GaAlP2 (P-4m2), +0.75% uniaxial strain along [001] / LDA / volume 20.1 Å³ per atom
Ti3WC4 (R-3m) / PBEsol / volume 10.0 Å³ per atom
Al3AsSb2 (I-4m2) / PBE / electron effective mass 0.11 electron masses
NiPSe3 (R3) / r2SCAN+rVV10 / volume 21.4 Å³ per atom
InI (Cmcm), +0.8% axial strain in the [010] direction / r2SCAN / volume 38.1 Å³ per atom; vs expt.: unstrained InI (Cmcm): volume = 37.35 Å³/atom (diffraction)
GaSb3SeTe5, sheet / LDA (remark: doubtful) / electron affinity 4.89 eV
rock salt InAs (Fm-3m), +0.8% axial strain in the [110] direction / PBEsol / density of states within about 0.2 eV of the Fermi level 0.563 states/eV per atom / mean Fermi velocity 8.460 10⁵ m/s / energy relative to the unstrained cell 0.338 meV/atom / uniaxial stress, positive in tension 0.552 GPa
TaHfVC3 (P-3m1), -1.6% axial strain in the [0001] direction / PBE / volume 10.9 Å³ per atom
β-K2CO3 (C2/c) / rev-vdW-DF2 / electron effective mass 0.60 electron masses
SrCsBr3 (P1), at 1 GPa / PBE+D3(BJ) (remark: doubtful) / hole mass (harmonic mean over directions) 1.643 m_e
CdMnO2 (C2/m), -0.8% uniaxial strain along [100] / PET-OMat-S (machine-learned potential) / volume 12.5 Å³ per atom
Al4In3P5As2 (Cm), shear strain of +1.2% between the [001] and [010] directions / PET-MAD-S 1.6+D3(BJ) (machine-learned potential) / energy relative to the unstrained cell 0.528 meV/atom / shear stress 0.588 GPa
Pb2Pd (I4/mcm) / PET-OMat-S (machine-learned potential) / volume 24.5 Å³ per atom; vs expt.: volume = 22.95 Å³/atom (diffraction)
InSc3YN5 (Cm), +3.6% axial strain in the [010] direction / LDA / electron effective mass 0.42 electron masses
AlAgSeS (I212121), -3% (001) biaxial strain, out-of-plane dimension fixed / PBEsol (remark: without LO-TO splitting) / highest zone-center phonon 459 cm⁻¹
Cs2FBr (P4/mmm) / PBEsol / electron effective mass 0.41 electron masses
Fe2BiSbO6 (Cm) / vdW-DF / volume 14.6 Å³ per atom
TaSi2C3 (P3m1) / PBEsol / volume 11.6 Å³ per atom
SnSi3C2Ge2 (Pm), -0.8% biaxial strain in the (010) plane / PBEsol / volume 16.3 Å³ per atom
Si4CSn3 (Pm), at 2 GPa / r2SCAN+rVV10 / calculated band gap 0.00 eV
hcp Y (P63/mmc), at 8 GPa / RPBE / resistivity times mean free path, ρλ (in the basal plane) 12.13 10⁻¹⁶ Ω m² / resistivity times mean free path, ρλ (along c) 5.368 10⁻¹⁶ Ω m²
Ge2V3O8 (P21/c) / PBE+U / lattice constant a 5.937 Å / lattice constant b 5.038 Å / lattice constant c 10.55 Å / β of the conventional cell 93.20 °
hcp La (P63/mmc) / CHGNet 0.3.0 (machine-learned potential) / volume 37.7 Å³ per atom; vs expt.: La (Fm-3m): volume = 37.13 Å³/atom (diffraction)
SnTiBa2O6 (P4/mmm), -0.75% biaxial strain parallel to (001) / PBE / strain normal to the (001) plane 0.541 %
ordered Sc0.6Al0.4N (R-3m), +2.4% biaxial strain parallel to (0001) / PBE / volume 10.7 Å³ per atom
GaSb (R-3m) / PBE / elastic constant C44 24.68 GPa / Poisson's ratio (Hill average) 0.242 / Vickers hardness (empirical estimate) 3.976 GPa / longitudinal speed of sound in a polycrystal 3.875 km/s / transverse speed of sound in a polycrystal 2.261 km/s / elastic Debye temperature 238.0 K; vs expt.: GaSb (F-43m): microindentation hardness = 469 kgf/mm², longitudinal speed of sound = 4.3 km/s, transverse speed of sound = 2.52 km/s; GaSb (sphalerite, F-43m): Debye temperature = 270 K (at 80 K); GaSb (zincblende, F-43m): Poisson's ratio = 0.31
Te-I / HSE06@PBE / calculated band gap 0.54 eV; vs expt.: band gap = 0.33 eV (0 K)
AlGaIn2N4 (Fmm2) / HSE06@PBE / calculated smallest direct gap 1.716 eV
NiCo2Li3O6 (C2/m) / LDA / calculated band gap 0.00 eV
ordered Cd0.25Zn0.75O (R3m), +1.5% biaxial strain parallel to (0001) / MACE-MPA-0+D3(BJ) (machine-learned potential) / volume 13.4 Å³ per atom
MoN (F-43m) / r2SCAN / density of states within about 0.2 eV of the Fermi level 1.050 states/eV per atom / mean Fermi velocity 3.847 10⁵ m/s
Fe (Fm-3m) / PET-OMat-S (machine-learned potential) / bulk modulus 107 GPa; vs expt.: Fe (bcc, Im-3m): bulk modulus = 168.3 GPa